When ordered Sn₀.₅Ge₀.₅O₂ [Cmmm, orthorhombic] is calculated with PET-OMat-S (machine-learned potential), the orientation-averaged phonon thermal conductivity at 300 K is 24.23 W/m·K and the isotropic average of the lattice thermal conductivity tensor at 300 K in the absence of isotopic disorder is 25.04 W/m·K. In the lab, CsHgF3 (cubic perovskite, Pm-3m) at ambient pressure shows a = 4.57 Å. We ran r2SCAN on cubic perovskite CsHgF₃ (at 5 GPa) and found that its unit-cell parameter a is 4.493 angstrom, its mass density is 7.151 g/cc, its average distance from each atom to its closest neighbor is 2.432 angstrom, its shortest F–neighbor distance in the first coordination shell is 2.246 angstrom, its longest F bond length in the first coordination shell is 2.246 angstrom and its ΔV/V is -6.664 %. We ran PBE on ordered Rb₀.₅K₀.₅H [P4/mmm, tetragonal] and found that its transverse sound velocity vt of the polycrystalline aggregate is 2.134 km/s and its Debye temperature from elastic constants is 238.3 K. In the lab, TiB2 (P6/mmm) shows a volume of 8.59 Å³/atom (diffraction). We ran r2SCAN on AlB2-type titanium diboride [P6/mmm, hexagonal] and found that its volume per atom is 8.5 Å³/atom.